Calculated properties

At the rVV10 level, sillenite Bi$_{12}$GeO$_{20}$ shows an isotropic shear modulus of 32.3 GPa, an isotropic Young's modulus of 82.2 GPa, an aggregate Poisson's ratio of 0.271, a C$_{11}$ of 120 GPa, a C$_{12}$ of 29.4 GPa and a C$_{13}$ of 29.4 GPa. In the lab, it shows a shear modulus of 32 GPa, a Young's modulus of 82 GPa, a Poisson's ratio of 0.28, a C11 of 128 GPa (point group 23, single crystal) and a C12 of 30.5 GPa (single crystal, constant electric field).
At the HSE06+D3 level, K$_4$Nb$_2$S$_{11}$ [Pca2$_1$] shows a calculated E$_g$ (direct) of 2.26 eV.
According to B3LYP, Tl2TeI6 [P21/c] (on the r2SCAN+rVV10 structure) (remark: it relaxed far from the starting structure) has a calculated bandgap energy of 2.5 eV. Experiment gives it an optical gap of 1.47 eV (optical).
At the AM05 level, delafossite LaCuO$_2$ [R-3m] shows a unit cell dimension a of 3.827 Å and a c lattice constant of 16.825 Å. Experimentally, it has a = 3.833, c = 17.092 Å (delafossite).
At the HISS level, Ag$_8$GeS$_6$ [Pna2$_1$] (on the r2SCAN structure) shows a calculated E$_g$ (direct) of 2.02 eV. Experiment gives Ag8GeS6 (Pna21) a band gap of 1.39 eV (single crystal, photocurrent quantum yield spectra).
According to HSE06 hybrid DFT, K$_2$Mo$_3$O$_{10}$ [C2/c] (remark: of the electrons alone, at long wavelengths) has a real part of the refractive index of 1.69 and a birefringence of 0.0767.
According to r2SCAN-L, cubic perovskite CsCaCl$_3$ [Pm-3m] has an enthalpy of formation of -2.5 eV atom⁻¹.
At the AM05 level, Na$_2$B$_8$O$_{13}$ [P2$_1$/c] shows a unit cell dimension a of 8.640 Å, a lattice parameter b of 18.044 Å, a c lattice constant of 6.614 Å and a β angle of 93.99 deg.
At the r2SCAN meta-GGA level, LaPO$_4$ [P2$_1$/c] shows a calculated bandgap energy of 5.5 eV. When it is measured, the optical gap is 8.0 eV (host exciton creation energy near 10 K).
At the vdW-DF2 level, Cs2SO4 [Pnma] shows an enthalpy of formation of -1.9 eV atom⁻¹. As measured, it has a formation enthalpy of -349.8 kcal/mol (298 K).
According to r2SCAN meta-GGA, double perovskite Ba2MgWO6 [Fm-3m] (on the r2SCAN+rVV10 structure) has an optical dielectric constant of 4.24.
According to r2SCAN meta-GGA, perovskite KZnF3 [Pm-3m] has a compression modulus of 84 GPa. In experiments on it, the bulk modulus is 80 GPa (adiabatic).